DFT results

With r2SCAN, we obtain for the thallium lead antimonide Tl<sub>2</sub>PbSb in P4/nmm, #129 a ρ<sub>calc</sub> of 9.83 g/cm3 and a Fermi-level density of states of 0.426 per eV per atom.
With r²SCAN+rVV10, we obtain for magnesium cyanamide in R-3m, #166 a minimum optical vibrational frequency of 263 cm⁻¹, a highest phonon frequency at Γ with the non-analytical term correction of 2286 cm⁻¹ and a total hyperbolic bandwidth of 329 cm⁻¹.
Calculations on MgCdGeSe<sub>4</sub> in I-4, #82 with GW (G0W0@r²SCAN) yield a computed E<sub>gap</sub> of 2.7 eV.
With HSE06, we obtain for BiSbS<sub>3</sub> in P2<sub>1</sub>/m, #11 a computed E<sub>gap</sub> of 1.8 eV.
As measured, YNbO4 (C2/c) has a band gap of 4.4 eV (transmittance). Calculations on YNbO4 in I41/amd with HSE06 yield a computed direct band gap of 5.69 eV.
Calculations on Pb<sub>2</sub>ThSi<sub>2</sub>O<sub>8</sub> in R-3m, #166 with r²SCAN+rVV10 yield a volume per atom of 13 Å3/atom.
Calculations on the gadolinium magnesium hydride Gd<sub>3</sub>MgH<sub>8</sub> in Pm-3m, #221 with r2SCAN yield an enthalpy of formation of -0.6 eV/atom.
With r²SCAN+rVV10, we obtain for Cs2Mg(TeO3)2 in R-3m an enthalpy of formation of -1.8 eV/atom.
With r2SCAN, we obtain for KBrCl4 in P-1 a ρ<sub>calc</sub> of 2.30 g/cm3, an E<sub>hull</sub> (compound itself excluded from the hull) of 29 meV per atom and a cohesive energy of 2.04 eV/atom.
With a learned potential, Reuss's bound at 300 K, on a structure that the potential relaxed and DFT didn't, we obtain for W2Te3O15 in R-3c a K<sub>R</sub> (300 K, MLIP) of 81.1 GPa.
With r2SCAN, we obtain for RhPtBe2 in P4/mmm a volume per atom of 11 Å3/atom.
With HSE06, we obtain for Hg3TaOF5 in P1 a computed direct band gap of 3.09 eV.
Calculations on NbTcSb in F-43m with PBEsol with the coupling to phonons yield a γ of 19.63 mJ/(mol K²).
With r²SCAN+rVV10, we obtain for CuPH<sub>2</sub> in P4<sub>2</sub>22, #93 a volume per atom of 13 Å3/atom.
Calculations on L12 ZrPt3 in Pm-3m with r2SCAN yield a total solar absorptance of a smooth, flat surface of 43 %, a plasmonic quality factor −ε<sub>1</sub>/ε<sub>2</sub> at 633 nm of 0.00, an optical reflectivity at a wavelength of 633 nm of 60 %, a daylight transmittance at a film thickness of 10 nm of 13 %, a polarization-dependent reflectance difference (633 nm) of 0 points and a ratio of the second-largest to the largest principal plasma energy of 1.
Calculations on TaNi2Pt in I4/mmm with r2SCAN yield a ρ<sub>calc</sub> of 15.41 g/cm3, an E<sub>hull</sub> (compound itself excluded from the hull) of 53 meV per atom, a cohesive energy of 6.22 eV/atom and a Fermi-level density of states of 0.36 per eV per atom.
Experiment gives Zn(CN)2 (P-43m) a density of 1.852 g/cm³ (C3, cubic). Calculations on zinc cyanide in P-43m, #215 with r2SCAN yield a ρ<sub>calc</sub> of 1.91 g/cm3, an E<sub>hull</sub> (compound itself excluded from the hull) of 284 meV per atom and a cohesive energy of 5.09 eV/atom.
When CuS (P63/mmc) is measured, the plasma energy is 4.5 eV (nanostructure, Drude fit). With r²SCAN, from the optical spectrum, we obtain for CuS in F-43m a free-carrier plasma energy of 5.86 eV.
Calculations on CsTlGe<sub>2</sub>I<sub>6</sub> in R3, #146 with r²SCAN+rVV10 yield a m*<sub>DOS</sub>,e of 0.58 m₀, a m*<sub>e</sub> along the lightest axis of 0.26 m₀, an effective electron mass m<sub>n</sub>* in the direction of largest mass of 0.54 m₀, an energy of the next band above the CBM at the same k-point, relative to the CBM of 0.20 eV, a valence-band DOS effective mass of 0.16 m₀ and a minimum eigenvalue of the hole effective-mass tensor of 0.15 m₀.
Calculations on CaSnN2 in R-3m with r2SCAN yield a m*<sub>DOS</sub>,e of 0.20 m₀, a m*<sub>e</sub> along the lightest axis of 0.20 m₀, an effective electron mass m<sub>n</sub>* in the direction of largest mass of 0.23 m₀, an energy of the next band above the CBM at the same k-point, relative to the CBM of 2.34 eV, a valence-band DOS effective mass of 2.89 m₀ and a minimum eigenvalue of the hole effective-mass tensor of 0.64 m₀.
Calculations on AgInSnS4 in Imma with r2SCAN yield an enthalpy of formation of -0.6 eV/atom.
Calculations on the Ca-Mg-Ag compound CaMgAg<sub>4</sub> in Cmmm, #65 with r2SCAN yield a net spin moment of 0.0 μB per atom.
Experiment gives LaO3H3 (P63/m) a formation enthalpy of -1410 kJ/mol (298.15 K). With HSE06, we obtain for LaO3H3 in C2/m an enthalpy of formation of -1.9 eV/atom.
With r²SCAN+D4, we obtain for tetragonal platinum(II) sulfide a smallest separation ΔE<sub>min</sub> to the next band for near-edge hole states of 0.00 eV, a minimum eigenvalue of the hole effective-mass tensor of 0.60 m₀, a hole effective mass in the heaviest direction of 2.76 m₀, a separation ΔE between the top valence band and the next lower band at the hole band edge of 0.00 eV and a limited DOS effective mass of electrons of 1.15 m₀.
With r²SCAN, of the electrons alone, at long wavelengths, we obtain for potassium beryllium phosphate in Pna2<sub>1</sub>, #33 a double refraction of 0.006 and a refractive index n of 1.555.
With r²SCAN+rVV10, we obtain for the lanthanum beryllium nitride La<sub>2</sub>BeN<sub>2</sub> in I4/mmm, #139 a net spin moment of 0.0 μB per atom.
Calculations on the zinc beryllium telluride ZnBe<sub>3</sub>Te<sub>4</sub> in I-42m, #121 with r2SCAN yield a r2SCAN electronic dielectric constant of 7.14.
With Boltzmann equation in PET-MAD, on a structure that the potential relaxed and DFT didn't, we obtain for the strontium cadmium selenide Sr<sub>4</sub>Cd<sub>3</sub>Se<sub>7</sub> in R3, #146 (temperature: 300) a coherence fraction κ<sub>C</sub>/κ<sub>L</sub> at 300 K (MLIP, BTE) of 52 %, a fraction of the scattering of heat-carrying phonons arising from four-phonon (4ph) processes at 300 K in a Boltzmann transport calculation with a machine learning interatomic potential (MLIP) of 10 % and a phonon mean free path at 50% cumulative lattice thermal conductivity at 300 K (BTE, machine-learning potential) of 8.0 nm.
Calculations on the thallium lead bismuth telluride TlPb<sub>2</sub>BiTe<sub>4</sub> in Cmmm, #65 with r²SCAN+rVV10 yield a ρ<sub>calc</sub> of 8.09 g/cm3, an E<sub>hull</sub> (compound itself excluded from the hull) of 2 meV per atom and a cohesive energy of 3.06 eV/atom.
Experiment gives MoSe2 (P63/mmc) an electronic permittivity of 17.1 (2H, in the basal plane, infrared reflectivity). Calculations on 2H-molybdenum diselenide with r2SCAN yield a high-frequency relative permittivity of 12.79.
Calculations on the magnesium zirconium germanide MgZrGe in Pnma, #62 (compare: mixture) with PBEsol yield a V<sub>PBEsol</sub> of 18.56 Å3/atom and an energy of formation ΔE<sub>f</sub> (GGA-PBEsol) of -0.549 eV/atom.
Measurements on Sb2Se2S (alloy, Pnma) find a band gap of 1.25 eV (nanostructure, optical absorption). Calculations on Sb<sub>2</sub>Se<sub>2</sub>S in R-3m, #166 with HSE06 yield a computed E<sub>gap</sub> of 0.3 eV.